Q: What does r²SCAN give for monoclinic Mo2 S7 Se1 W2 (space group Pm) (remark: doubtful)?
A: The electron effective mass is 0.58 m_e.

Q: What does GGA-PBEsol give for a Br_Se center in pyrite-type osmium diselenide (substituted fraction x = 1/16)?
A: The substitutional energy is 1.11 eV.

Task: estimate the PBE+D3(BJ) result for a sheet of PtSeTe (space group P3m1) (1 layer) (remark: doubtful).
Answer: work function φ 4.95 eV

Q: What does DFT-LDA give for a neutral O vacancy (site 3 of 4) in Mg4CdCuO6 (space group P2/m) (24-atom cell) (remark: doubtful: the moment doesn't fit the electron count, so bands are partly filled on this k-mesh)?
A: The calculated largest energy gap near the Fermi level is 0.464 eV and the calculated occupied-unoccupied gap is 0.000 eV.

Task: estimate the GGA-PBEsol result for a neutral V_S center in orthorhombic Cd1 Hg1 S1 Se1 (space group Pmm2) (pure-element reservoirs, 32-atom supercell).
Answer: formation enthalpy 1.95 eV

Task: estimate the GGA-PBEsol result for a Co_Mn center in orthorhombic B2 Fe2 Mn1 Ni1 (space group Fmm2) (substituted fraction x = 1/6).
Answer: substitutional energy 0.30 eV

Task: estimate the r²SCAN result for orthorhombic Al2 As1 In2 P2 Sb1 (space group Pmm2) (remark: doubtful: it includes the strain energy of another functional's geometry).
Answer: formation energy per atom -0.41 eV/atom

Q: What does HSE give for the (11-20) facet of hexagonal zinc telluride (space group P6_3mc) (10.9 Å thin film)?
A: The E_vac − E_CBM is 3.14 eV.
Experiment gives ZnTe (cubic, F-43m) an electron affinity of 3.5 eV.

Q: What does GGA-PBEsol give for hexagonal Cl6 Cs1 Mg2 Tl1 (space group P-6m2) (remark: doubtful: the cell and its end members may not have kept one structure)?
A: The mixing energy relative to CsMgCl3 and TlMgCl3 in the P63/mmc structure is 4.930 meV/atom.

Task: estimate the GGA-PBEsol result for Hf6Co3NiSi6 (space group Cm).
Answer: V/N 14.8 Å³ per atom

Q: What does GGA-PBE give for Sr2SnSbP2 (space group P4mm)?
A: The cell length a is 4.415 Å, the lattice parameter c is 8.957 Å, the crystal density is 4.543 g/cc, the mean nearest-neighbour distance is 2.677 Å and the mean Sb NN distance is 2.479 Å.

Task: estimate the GGA-PBEsol result for the (100) facet of tetragonal Br4 Cd3 F2 (space group I4/mmm) (15.8 Å thin film).
Answer: calculated energy gap 1.77 eV

Task: estimate the r²SCAN result for tetragonal Al1 Pt6 Zn1 (space group P4/mmm).
Answer: N(E) within ~0.4 eV of E_F 0.647 states/eV per atom

Q: What does GGA-PBEsol give for the (010) facet of orthorhombic Nb1 W3 (space group Cmmm) (4.5 Å thin film)?
A: The work function φ is 4.66 eV.

Q: What does PBE+D3(BJ) give for monoclinic S4 Sn1 Ti1 (space group C2/m)?
A: The formation energy per atom is -0.91 eV/atom.

Q: What does Stillinger-Weber (force field) give for rhombohedral Hg3 Se1 Te4 Zn2 (space group R3m)?
A: The frequency of the lowest Γ-point optical mode (negative values denote imaginary frequencies) is 24.45 1/cm.

Q: What does DFT-LDA give for the (110) facet of tetragonal Ba1 Ca8 Sr1 (space group P4/m) (18.6 Å thin film)?
A: The work function φ is 1.61 eV.

Q: What does DFT-LDA give for the (11-20) surface of MgSnSSe (space group R3m) (3.9 Å film)?
A: The mean nearest-neighbour distance is 2.480 Å, the height difference between the highest and lowest nuclei in the film is 2.032 Å and the shortest interatomic contact is 2.413 Å.

Task: estimate the rVV10 result for a 2D slab of monoclinic Ge2 S1 Se1 (space group P2_1/m) (2 monolayers).
Answer: ionization potential 4.90 eV
When Ge2 S1 Se1 (alloy, Pnma) is measured, the ionisation energy is 5.6 eV (XPS).

Task: estimate the BLYP result for the (100) surface of CuGaO2 (space group Pna21) (8.0 Å film) (remark: doubtful: it includes the strain energy of another functional's geometry).
Answer: surface energy per unit area 0.67 J/m2

Q: What does GGA-PBE give for the (001) facet of orthorhombic Co1 Fe2 Rh1 (space group Cmcm) (6.2 Å thin film)?
A: The surface energy per unit area is 2.04 J/m2.

Task: estimate the GGA-PBE result for TaNbVN3 (space group P3m1).
Answer: N(E) within ~0.4 eV of E_F 0.150 states/eV per atom

Task: estimate the GGA-PBEsol result for P substituting for Te in tetradymite-type Sb2SeTe2 (space group R-3m) (under +2% of biaxial strain in the (0001) plane, 25% P).
Answer: calculated occupied-unoccupied gap 0.000 eV

Q: What does PBE+D3(BJ) give for a Mn_Bi center (site 3 of 3) in monoclinic Bi3 Sb1 Se2 Te4 (space group Cm) (substituted fraction x = 1/9) (remark: doubtful)?
A: The net spin magnetisation per cell is 3.993 Bohr magnetons.

Q: What does PET-OMat-S (machine-learned potential) give for monoclinic Al6 Mo1 Ti1 (space group C2/m) (remark: without LO-TO splitting)?
A: The highest phonon wavenumber at q = 0 (without LO–TO splitting) is 365 1/cm.

Q: What does r²SCAN give for a neutral Mg_Ca center in orthorhombic calcium magnesium silicide (space group Pnma) (pure-element reservoirs, 24-atom supercell) (remark: doubtful: it includes the strain energy of another functional's geometry)?
A: The formation enthalpy is 1.20 eV.

Q: What does r²SCAN give for trigonal C1 Hf3 N2 (space group P-3m1)?
A: The formation energy per atom is -1.77 eV/atom.

Task: estimate the GGA-PBEsol result for Co substituting for Si (next to 1 Ge and 3 Si) in GeSi3 (space group Cmcm) (1 in 24).
Answer: cell length a 7.708 Å, b 10.86 Å, lattice parameter c 3.892 Å, average bond length at the dopant site (4 nearest neighbors) 2.216 Å and relative change in volume per atom -1.355 %

Task: estimate the PET-OMat-S+D3(BJ) (machine-learned potential) result for a 2D slab of monoclinic I4 Pb1 Sn1 (space group P2/m) (3 monolayers).
Answer: energy of cleavage 0.19 J/m2

Task: estimate the WC result for a neutral V_Ta center in a sheet of tantalum disulfide (tantalum-rich, 36 atoms/cell) (remark: doubtful: it includes the strain energy of another functional's geometry).
Answer: formation enthalpy 6.09 eV

Task: estimate the GGA-PBE result for triclinic C2 Ge1 O2 S2 Si3 (space group P1).
Answer: crystal density 2.748 g/cc, mean nearest-neighbour distance 1.813 Å, cell length a 5.585 Å, b 5.684 Å, lattice parameter c 5.729 Å and Ge–neighbour distance averaged over the 2 closest atoms 1.866 Å

Task: estimate the EAM (force field) result for orthorhombic Ta1 W1 (space group Cmm2).
Answer: V/N 16.8 Å³ per atom